Calculated properties

GGA-PBEsol predicts that NaI [Fm-3m] has a bulk modulus B<sub>0</sub> of 17 GPa. In the lab, it shows a bulk modulus of 15 GPa (cubic, polycrystal, 293 K).
PET-OMAD-S (machine-learned potential) predicts that ZnO [F-43m] (at 3 GPa) has a bulk modulus B<sub>0</sub> of 156 GPa. Experiment gives ZnO (wurtzite (B4), P63mc) at ambient pressure a bulk modulus of 144 GPa (ultrasonic pulse technique).